{"compound": "Bi1 La6 P1 Se4", "space_group": "C2/m, no. 12", "method": "DFT-PBEsol", "volume [Å³/atom]": 28}
{"compound": "ordered Sr0.5Ca1.5Zn", "space_group": "P4mm, no. 99", "method": "PET-MAD-S 1.6 (machine-learned potential)", "bulk modulus [GPa]": 23}
{"compound": "LaScO3", "space_group": "P-6m2", "method": "DFT-PBEsol", "formation energy [eV/atom]": -3.3}
{"compound": "ScSbSe3", "space_group": "P21/m", "system": "+1% uniaxial strain along [100]", "method": "DFT (LDA)", "calculated smallest direct gap [eV]": 0.670}
{"compound": "PbTe2", "space_group": "I4/mcm", "method": "PET-MAD-S 1.6 (machine-learned potential)", "volume [Å³/atom]": 34}
{"compound": "Mn1 Mo1 Ta8", "space_group": "P-1, no. 2", "system": "under 10 GPa pressure", "method": "DFT (r2SCAN)", "longest distance from Mn to its first shell of neighbours [Å]": 2.682, "change in volume [%]": -4.263}
{"compound": "ScHfN2", "space_group": "P63/mmc", "method": "PET-OMat-S (machine-learned potential)", "lowest optical phonon at the zone centre (negative if imaginary) [cm⁻¹]": 77.81}
{"compound": "ordered Ge0.125Si0.875", "space_group": "Cm, no. 8", "method": "LC-ωPBE", "lowest optical phonon at the zone centre (negative if imaginary) [cm⁻¹]": 111.4}
{"compound": "Al1 Sb1 Sn1 Te4", "space_group": "R3m, no. 160", "method": "optB88-vdW", "remark": "doubtful: it includes the strain energy of another functional's geometry", "formation energy [eV/atom]": -0.3}
{"compound": "Ti4Mg3", "space_group": "P6/mmm", "method": "EAM (force field)", "volume [Å³/atom]": 20}
{"compound": "hexagonal TiB2", "system": "uniaxially strained by -0.75% along [11-20]", "method": "DFT-PBEsol", "volume [Å³/atom]": 8, "measured": "unstrained TiB2 (P6/mmm): volume = 8.55 Å³/atom (diffraction)"}
{"compound": "C1 La1 Mg1 Ti2", "space_group": "P4/mmm, no. 123", "method": "DFT-PBEsol", "remark": "without LO-TO splitting", "highest zone-center phonon [cm-1]": 506}